Simulation summary

Q: What does PBEsol give for In5AlP4As2 [Cm] (ε_biax = +2% in the (001) plane)?
A: The lattice parameter a is 22.05 angstrom, the lattice parameter b is 4.239 angstrom, the cell length c is 7.132 angstrom, the mass density is 4.638 g/cm³, the mean nearest-neighbor separation is 2.520 angstrom and the minimum distance from As to its nearest neighbors is 2.499 angstrom.

Measurements on unstrained SrIn2As2 (hexagonal EuIn2P2 type, P63/mmc) find a = 4.222, c = 18.11 Å (single crystal, 200 K, single-crystal X-ray diffraction).
Q: What does r2SCAN give for SrIn2As2 [P63/mmc] (-2.4% uniaxial strain along [11-20])?
A: The lattice parameter a is 4.244 angstrom, the cell length c is 18.33 angstrom, the mass density is 5.506 g/cm³, the mean nearest-neighbor separation is 2.788 angstrom, the minimum distance from In to its nearest neighbors is 2.700 angstrom and the maximum first-shell bond length around indium is 2.791 angstrom.

Experimentally, CsBiF6 (R-3) has a = 7.93, c = 8.274 Å (diffraction).
Task: estimate the PBE result for CsBiF6 [R-3] (remark: doubtful).
Answer: lattice parameter a 8.307 angstrom

Measurements on NiV2O6 (P-1) find a = 4.791, b = 7.13, c = 8.825 Å (powder X-ray diffraction, on the paper's own axes).
Task: estimate the PBEsol result for triclinic NiV2O6 (+2% axial strain in the [001] direction).
Answer: lattice parameter a 4.718 angstrom, lattice parameter b 7.025 angstrom, cell length c 8.861 angstrom, mass density 4.472 g/cm³, mean nearest-neighbor separation 1.727 angstrom and minimum distance from V to its nearest neighbors 1.625 angstrom

Experimentally, unstrained ZnSiO3 (amorphous) has a density of 3.86 g/cm³ (glass).
Task: estimate the PBEsol result for ZnSiO3 [Ibam] (-0.75% uniaxial strain along [100]).
Answer: lattice parameter a 9.284 angstrom, lattice parameter b 10.97 angstrom, cell length c 5.490 angstrom, mass density 3.360 g/cm³, mean nearest-neighbor separation 1.688 angstrom and minimum distance from Si to its nearest neighbors 1.625 angstrom

Task: estimate the PBE+U result for Ni2FeNbO6 [R3].
Answer: lattice parameter a 5.151 angstrom and cell length c 14.11 angstrom

Q: What does PBE give for InGaAlAs3 [P3m1]?
A: The lattice parameter a is 4.154 angstrom, the cell length c is 20.56 angstrom, the mass density is 4.716 g/cm³, the mean nearest-neighbor separation is 2.521 angstrom, the minimum distance from As to its nearest neighbors is 2.497 angstrom and the maximum first-shell bond length around arsenic is 2.672 angstrom.

Task: estimate the r²SCAN+D3(BJ) result for W2SSe2Te [P3m1] (P3m1 configuration, 22% heteroatomic pairs).
Answer: lattice parameter a 3.319 angstrom, cell length c 13.20 angstrom, mass density 9.039 g/cm³ and mean nearest-neighbor separation 2.526 angstrom

Q: What does PBE give for MnCu5 [P2/m] (+2.25% axial strain in the [001] direction)?
A: The lattice parameter a is 4.459 angstrom, the lattice parameter b is 2.589 angstrom, the cell length c is 6.490 angstrom, the mass density is 8.260 g/cm³, the mean nearest-neighbor separation is 2.575 angstrom and the minimum distance from Cu to its nearest neighbors is 2.573 angstrom.

Experimentally, unstrained WC (P-6m2) has a density of 15.5 g/cm³ (ceramic, typical value). Experimentally, unstrained WC (hexagonal, P-6m2) has a = 2.9, c = 2.83 Å.
Task: estimate the PBE result for hexagonal WC (ε_biax = -3% in the (0001) plane).
Answer: lattice parameter a 2.836 angstrom, cell length c 2.884 angstrom, mass density 16.19 g/cm³, mean nearest-neighbor separation 2.182 angstrom, minimum distance from W to its nearest neighbors 2.182 angstrom and maximum first-shell bond length around tungsten 2.182 angstrom

Task: estimate the PBE result for ordered In0.8Ga0.2Sb [R3m].
Answer: lattice parameter a 4.637 angstrom, cell length c 56.76 angstrom, mass density 5.362 g/cm³ and mean nearest-neighbor separation 2.817 angstrom

Task: estimate the PBE result for HfNiAu3 [Pnma].
Answer: lattice parameter a 4.988 angstrom, lattice parameter b 4.760 angstrom and cell length c 14.15 angstrom